crystal, symmetry, case, theory, result, lab value
HgSnS₂(100) surface, "P-1, triclinic", 7.5-Å-thick slab, GGA-PBEsol, surface energy per unit area 0.26 J/m2, -
Al2Se3, I41md, -, HSE06, V/N 27.9 Å3/atom, Al2Se3 (Cc): volume = 24.63 Å³/atom (diffraction)